Simulation summary

crystal & space group & case & measured & theory & remark & result \\
\hline
rock-salt lead sulfide & - & indium at the lead position, 1 out of 16 & - & DFT (PBE) & doubtful & net spin moment of the cell 0.500 μB; largest spin moment on one atom 0.114 μB \\
C14 ZrMn2 & P63/mmc & (10-10) surface, 4.2 Å film & - & DFT (PBEsol) & - & density of states within about 0.2 eV of the Fermi level 1.387 states/eV per atom; spin polarisation near the Fermi level -7.33 %; largest spin moment on one atom 3.145 μB \\
Pt2AgCu4Al3(010) slab & Cm & 4.2 Å thick film & - & DFT (r2SCAN) & doubtful: it includes the strain energy of another functional's geometry & surface energy 1.4 J/m² \\
Ni2GeSi & P21/m & - & - & DFT (PBE) & - & density of states within about 0.4 eV of the Fermi level 0.300 states/eV per atom \\
Na2MgSeS & I212121 & - & - & DFT (PBEsol) & - & theoretical band gap 2.4 eV \\
TeSe & P3221 & neutral vacancy on the selenium sublattice, 24-atom simulation cell & - & PBE+D3(BJ) & - & mean outward shift of the defect site's first shell of neighbours -1.156 Å; largest shift of a host atom 2.312 Å \\
ordered Sn0.25Si0.75 & R3m & neutral silicon on the tin site, 28-atom simulation cell & - & rSCAN & - & theoretical widest gap near the Fermi level 0.538 eV; theoretical gap between filled and empty levels 0.538 eV \\
hcp cadmium(0001) slab & - & 7.9 Å thick film & bulk Cd (P63/mmc): band gap = 0 eV (a metal, no gap) & DFT (PBE) & - & theoretical band gap 0.0 eV \\
CdSnTe2(11-20) slab & R-3m & 8.9 Å thick film & - & optB86b-vdW & doubtful: it includes the strain energy of another functional's geometry & surface energy 0.4 J/m² \\
CeO2 (ceria) & I41/amd & (001) slab, 5.9 Å thick film & CeO2 (Fm-3m): ionisation energy = 7.7 eV (film, (111) face, photoelectron spectroscopy) & DFT (PBEsol) & - & ionization potential 4.9 eV \\
GeSb2Se2Te2 & R3m & neutral vacancy on the antimony sublattice (next to 6 Se), 28-atom host supercell, chemical potentials taken from the elemental phases & - & DFT (r2SCAN) & doubtful: it includes the strain energy of another functional's geometry & defect formation energy 1.0 eV \\
marcasite-type FeSe2 & Pnnm & neutral Se-on-Fe antisite, 24-atom cell, Fe-rich & - & MACE-MPA-0 (machine-learned potential) & - & defect formation energy 3.7 eV \\
MnCo2Si & - & (110) film, thickness ~8 Å, Rh replacing the outermost Co atoms & - & DFT (r2SCAN) & - & work function 4.6 eV \\
VS2 & P42/mnm & (100) surface, 14.2 Å film & - & DFT (PBE) & - & density of states within about 0.2 eV of the Fermi level 0.810 states/eV per atom \\
In6N5P & P3m1 & - & - & PBE+D2 & doubtful: it includes the strain energy of another functional's geometry & energy of formation 0.1 eV per atom \\
WMoS2Se2 & Cm & - & - & PBE+D3(BJ) & - & hole mass (harmonic mean over directions) 0.757 m_e \\
NaCl-type cesium iodide(110) slab & - & 8.1 Å thick film & bulk CsI (B2 (CsCl-type), Pm-3m): band gap = 6.3 eV & DFT-LDA & - & theoretical band gap 3.1 eV \\
Mg5Al3 & C2 & cadmium at the magnesium position (site 3 of 3), x_Cd = 10% & - & DFT-LDA & - & lattice constant a 6.039 Å; lattice constant b 8.582 Å; lattice constant c 6.659 Å; mean distance from the doped site to its 12 nearest neighbours 3.006 Å; change in volume per atom -0.695 % \\
ordered ZnGa0.5AlIn0.5O4 & C2/m & - & - & DFT (PBE) & - & mean distance from Al to its 6 nearest neighbours 1.960 Å; mean distance from In to its 6 nearest neighbours 2.151 Å \\
ordered Sn0.5Ge0.5SSe & Pm & - & - & PBE+D3(BJ) & - & mean spacing of the layers 5.859 Å \\
Ag2CuSn(010) slab & P21/m & 6.8 Å thick film & - & DFT (PBE) & - & theoretical band gap 0.0 eV \\
ordered In0.5Ga0.25Al0.25N & Cm & - & - & HSE06@PBE & - & theoretical band gap 1.7 eV \\
Cd2Zn2S3Se & Pm & neutral S vacancy (site 1 of 3), 32-atom cell & - & DFT (r2SCAN) & - & mean outward shift of the defect site's first shell of neighbours -0.294 Å; largest shift of a host atom 0.642 Å \\
TaNb2VO8 & P-1 & - & - & DFT (PBEsol) & - & net moment 0.3 μB per atom \\
In2PBr & Pmn21 & sheet, 2 layers thick & - & HSE06@PBE & doubtful: the k-points may have missed a band edge, or a crossing of bands & ionization potential 5.9 eV \\
AgCuSn & I4/mmm & (001) surface, 13.3 Å film & - & PET-OMAD-S (machine-learned potential) & - & surface energy 0.7 J/m² \\
Sn5S7Se3 & Cm & - & - & PBE+D3(BJ) & - & theoretical smallest direct gap 0.931 eV \\
Ce2YO3 & P-3m1 & gadolinium at the yttrium position, 1 out of 4 & - & DFT (PBEsol) & - & net spin moment of the cell 6.779 μB; largest spin moment on one atom 6.730 μB \\
HfTi3Si4 & Pm & - & - & DFT (PBEsol) & - & lattice constant a 5.035 Å; lattice constant b 3.655 Å; lattice constant c 6.562 Å \\
Si3As4 & P-43m & neutral As-on-Si antisite, 28-atom cell, Si-rich & - & PBE+D3(BJ) & doubtful: it includes the strain energy of another functional's geometry & defect formation energy 0.7 eV \\
TiO2 (titanium dioxide) & Pnma & (010) slab, 7.5 Å thick film & TiO2 (phase not stated): ionisation energy = 7.3 eV & RPBE & - & ionization potential 7.6 eV \\
TiCo & Pm-3m & - & a = 2.986 Å (CsCl type) & DFT (PBEsol) & - & lattice constant a 2.936 Å \\